Calculated properties

MgSc2HfO6 (space group R3)
functional: DFT-r2SCAN
calculated VBM–CBM gap: 5.13 eV

As1 Ga1 In1 P1 (space group Pmm2)
functional: M06-SX
calculated VBM–CBM gap: 1.28 eV

Ba2 I2 Mg1 S2 (space group I4/mmm)
functional: DD-RSH-CAM+SOC
calculated VBM–CBM gap: 3.97 eV

magnesium cadmium sulfide MgCd3S4 (space group R3m), (10-10) in-plane biaxial strain of -1.5%
functional: r²SCAN+D4
calculated VBM–CBM gap: 1.88 eV

intermetallic Mo6PtAg (space group Pm-3)
functional: HSE03
calculated VBM–CBM gap: 0.00 eV

Cd1 Ge1 Si1 Sr1 Zn1 (space group C2)
functional: AM05
calculated VBM–CBM gap: 0.00 eV

lithium cadmium indium selenide LiCd2InSe4 (space group I-42m)
functional: DFT-PBEsol
calculated VBM–CBM gap: 1.12 eV

potassium sodium thallium chloride KNaTl2Cl4 (space group P2/m)
functional: HISS+SOC
calculated VBM–CBM gap: 4.18 eV

Al1 Ca3 Ga2 Nb1 O14 Si2 (space group C2), +0.5% uniaxial strain parallel to [100]
functional: DFT-HSE06
calculated VBM–CBM gap: 5.43 eV

TiNiSi4 (space group P4/mmm)
functional: DFT-HSE06
calculated VBM–CBM gap: 0.00 eV

SrCu2O3 (space group Pmmn), -0.5% uniaxial strain along [001]
functional: HSE12s
calculated VBM–CBM gap: 0.00 eV

CdI2-type SiS2, under +2.4% shear between [11-20] and [0001]
functional: DFT-HSE06
calculated VBM–CBM gap: 2.23 eV

Bi1 S2 Se2 Tl2 Y1 (space group P2/m)
functional: evGW0@r²SCAN
calculated VBM–CBM gap: 1.16 eV

sodium cadmium iridium hydride NaCdIrH6 (space group F-43m)
functional: RS-DDH
calculated VBM–CBM gap: 5.10 eV

tantalum molybdenum gallium carbide Ta3MoGa2C2 (space group P3m1)
functional: LDA (VWN)
calculated VBM–CBM gap: 0.00 eV

palladium copper antimonide PdCu4Sb (space group F-43m)
functional: WC
calculated VBM–CBM gap: 0.00 eV

zinc indium tin nitride ZnIn2SnN4 (space group I-42m)
functional: WC
calculated VBM–CBM gap: 0.00 eV

Hf3 S1 Se4 Te1 (space group P3m1), +0.5% uniaxial strain parallel to [11-20]
functional: HSE06+D3(BJ)
calculated VBM–CBM gap: 0.00 eV

rhombohedral ScCuO2, (11-20) in-plane biaxial strain of +1.5%
functional: DFT-PBEsol
calculated VBM–CBM gap: 2.11 eV
measured: unstrained ScCuO2 (3-layer polytype, R-3m): optical gap = 3.88 eV (powder, UV-vis absorption spectra)

titanium tantalum aluminum carbide TiTaAlC (space group P63mc)
functional: HISS+SOC
calculated VBM–CBM gap: 0.00 eV

intermetallic Zn2InGa (space group P4/mmm)
functional: DFT-HSE06
calculated VBM–CBM gap: 0.00 eV

Br1 Cl3 Cs2 I2 Sn1 (space group Fmm2)
functional: TASK
calculated VBM–CBM gap: 2.30 eV

intermetallic AuAgZn2 (space group Fm-3m), constrained to the ScAgZn2 lattice
functional: optB88-vdW
calculated VBM–CBM gap: 0.00 eV

SrCaSb (space group I4/mmm), at 4 GPa
functional: LDA+SOC
calculated VBM–CBM gap: 0.00 eV

cobalt gallium germanide Co3Ga2Ge2 (space group Immm)
functional: DFT-HSE06
calculated VBM–CBM gap: 0.00 eV

Cd1 S2 Se1 Zn2 (space group C222)
functional: DD-PBE0
calculated VBM–CBM gap: 1.74 eV

PtZnF6 (space group R-3)
functional: HLE17
calculated VBM–CBM gap: 2.53 eV

lead hafnium zirconium oxide Pb2HfZrO6 (space group P1), at 1.5 GPa
functional: DFT-HSE06
calculated VBM–CBM gap: 4.15 eV

CsLiCdO2 (space group P3m1)
functional: DFT-HSE06
calculated VBM–CBM gap: 2.74 eV

intermetallic MgNbOsGa (space group F-43m)
functional: DFT-PBEsol
calculated VBM–CBM gap: 0.35 eV

CsAcSe2 (space group P63/mmc), -0.8% biaxial strain in the (11-20) plane
functional: DFT-PBEsol
calculated VBM–CBM gap: 2.33 eV

cadmium bromide CdBr3 (space group C2)
functional: DFT-r2SCAN
remark: doubtful: it relaxed to a cell whose proportions differ from the given one's by over 8%
calculated VBM–CBM gap: 2.50 eV